formula, space group, expt., theory, atomic volume [Å3/atom]
cubic Zr4Co2C, Fd-3m, -, r2SCAN, 16.5
trigonal BiSbO3(SeO4), P-3, -, r²SCAN+rVV10, 15.1
hexagonal FeCo5Ge3, P63/mcm, -, r2SCAN, 11.6
cubic magnesium metal (Mg), Fd-3m, Mg (P63/mmc): volume = 23.79 Å³/atom (diffraction), PBEsol, 23.3